First-principles data

monoclinic WXeBr<sub>6</sub> [C2/c, no. 15], spin polarization neglected by r²SCAN+rVV10 → volume 32.9 Å^3/atom
monoclinic magnesium dihydroxide [C2, no. 5] by r²SCAN+rVV10 → volume 8.0 Å^3/atom [observed: Mg(OH)2 (P-3m1): volume 8.20 Å³/atom (diffraction)]
trigonal Ni<sub>2</sub>TeO<sub>6</sub> [P312, no. 149] by DFT (r2SCAN) → volume 10.2 Å^3/atom
ThCr2Si2-type BaZn<sub>2</sub>As<sub>2</sub> by HSEsol → volume 22.4 Å^3/atom [observed: BaZn2As2 (Pnma): volume 23.19 Å³/atom (diffraction)]
CaN [C2/m] by DFT (r2SCAN) → volume 17.6 Å^3/atom
rhombohedral Ra<sub>2</sub>ZnWO<sub>6</sub> [R-3m, no. 166] by DFT (r2SCAN) → volume 14.5 Å^3/atom
trigonal Th<sub>3</sub>ReSi<sub>4</sub>Cl [P-3m1, no. 164] by r²SCAN+rVV10 → volume 22.4 Å^3/atom
tetragonal RbFe<sub>2</sub>F<sub>7</sub> [P4/mbm, no. 127] by r²SCAN+U → volume 14.8 Å^3/atom
YMnO3 [P21/m] by DFT (r2SCAN) → volume 11.1 Å^3/atom [observed: YMnO3 (P63cm): volume 12.41 Å³/atom (293 K, diffraction)]
orthorhombic CsNiO<sub>2</sub> [Cmce, no. 64] by r²SCAN+U → volume 20.5 Å^3/atom
tetragonal PbFeO<sub>3</sub> [P4mm, no. 99] by r²SCAN+U → volume 13.0 Å^3/atom
orthorhombic cesium cadmium triiodide [Pnma, no. 62] by r²SCAN+rVV10 → volume 40.9 Å^3/atom
tetragonal Ti<sub>3</sub>Ga<sub>4</sub> [I4/mmm, no. 139] by DFT (r2SCAN) → volume 16.0 Å^3/atom
Mn2F7 [P-1] by r²SCAN+U → volume 12.8 Å^3/atom
cubic Ta<sub>2</sub>MoRh [Fm-3m, no. 225] by DFT (r2SCAN) → volume 16.2 Å^3/atom
hexagonal Nb<sub>2</sub>AsN [P6<sub>3</sub>/mmc, no. 194] by DFT (PBE) → volume 14.3 Å^3/atom
LiNi2Ga [I4/mmm] by DFT (PBE) → volume 11.6 Å^3/atom
monoclinic MnCO3·2H2O [C2/c] by r²SCAN+U+rVV10 → volume 8.4 Å^3/atom
CaTcO3 [Pnma] by DFT (PBE) → volume 11.8 Å^3/atom [observed: volume 11.56 Å³/atom (293 K, diffraction)]
monoclinic Cs<sub>3</sub>TlIn<sub>2</sub> [C2/m, no. 12] by DFT (PBE) → volume 50.9 Å^3/atom
tetragonal BaAcMgTaO<sub>6</sub> [I-4, no. 82] by DFT (r2SCAN) → volume 13.4 Å^3/atom
orthorhombic Au<sub>3</sub>IBr [Cmcm, no. 63] by r²SCAN+D4 → volume 28.4 Å^3/atom
orthorhombic CsBaLuTe<sub>3</sub> [Cmcm, no. 63] by DFT (PBE) → volume 50.8 Å^3/atom
NaRuO3 [R-3c] by DFT (r2SCAN) → volume 10.8 Å^3/atom
tetragonal NaIr<sub>2</sub>Si<sub>2</sub> [I4/mmm, no. 139], spin polarization neglected by DFT (r2SCAN) → volume 16.2 Å^3/atom
cubic Cs<sub>2</sub>BiNpO<sub>6</sub> [Fm-3m, no. 225] by DFT (r2SCAN) → volume 17.4 Å^3/atom
Li4SCl2 [I-42m] by r²SCANh → volume 24.7 Å^3/atom
orthorhombic Fe(OH)F [Pnma, no. 62] by DFT (r2SCAN) → volume 9.8 Å^3/atom
CoMnSe4 [P2/m] by DFT (r2SCAN) → volume 19.9 Å^3/atom
Na3Ca2Ir3O12 [P-62m] by DFT (PBE) → volume 12.7 Å^3/atom
hexagonal Nb<sub>2</sub>Co<sub>3</sub>Ga [P6<sub>3</sub>/mmc, no. 194], spin polarization neglected by DFT (r2SCAN) → volume 13.0 Å^3/atom
tetragonal Tl<sub>4</sub>(OCN)Cl<sub>3</sub> [P4mm, no. 99] by DFT (r2SCAN) → volume 24.7 Å^3/atom